Computed values

crystal; symmetry; theory; heat of formation [eV atom⁻¹]; experimental value
AgBiP2Se6; R-3; LDA; -0.2; -
Zr2Ga; I4/mcm; r2SCAN+D4; -0.5; formation enthalpy -160 kJ/mol (give or take 0.022, by direct synthesis calorimetry)
Cu2MnAl Heusler alloy; Fm-3m; BLYP; -0.1; -
D8₈ Mn5Si3; -; optB86b-vdW; -0.3; formation enthalpy -200.9 kJ/mol (298 K)